| Crystal | Symmetry | System | Theory | Remark | Result | measured |
|---|---|---|---|---|---|---|
| HfCrTiN₃ | Imm2 | - | PBE | - | net spin moment 0.33 μB per atom | - |
| Na2Bi2S3Se | Imm2 | - | HSE06@PBE | - | calculated Eg 1.10 eV | - |
| ordered CdTe₀.₅Se₀.₅ | P4mm | - | HSE06 | - | calculated Eg 0.00 eV | - |
| WMoS2Se2 | P-6m2 | +2.4% biaxial strain in the (0001) plane | mBJ | doubtful: the gap is so narrow that the bands may be crossed or inverted | calculated minimum direct band gap 0.210 eV | WMoS2Se2 (alloy, P63/mmc): optical gap 1.74 eV (nanostructure, UV-Vis absorbance) |